trigonal Au2ZnSiO4 (P-3m1), N_O (3-fold site), with 6.25% nitrogen / PBE+D3(BJ) / lattice parameter a 2.865 Å / c 13.43 Å / average distance from the impurity site to the 3 nearest atoms 1.853 Å / volume change per atom -4.917 %
cubic lithium zinc nitride (LiZnN) (F-43m), Mg_Li, 1 out of 16 / GGA-PBE / lattice parameter a 4.967 Å / average distance from the impurity site to the 4 nearest atoms 2.125 Å / volume change per atom 2.541 %
chalcopyrite CuGaSe2 (I-42d) / DFT-LDA / lattice parameter a 5.524 Å / c 11.00 Å / ρ 5.764 g/cm3 / average nearest-neighbor distance ⟨d_NN⟩ 2.373 Å / shortest interatomic distance d_min 2.357 Å [experimental value: a = 5.618 Å, density = 5.56 g/cm³ (chalcopyrite)]
orthorhombic InS (Pnnm), Cd_In, with 12.5% cadmium / GGA-PBEsol / lattice parameter a 3.946 Å / lattice constant b 11.17 Å / c 3.923 Å / average distance from the impurity site to the 4 nearest atoms 2.717 Å / volume change per atom -6.479 %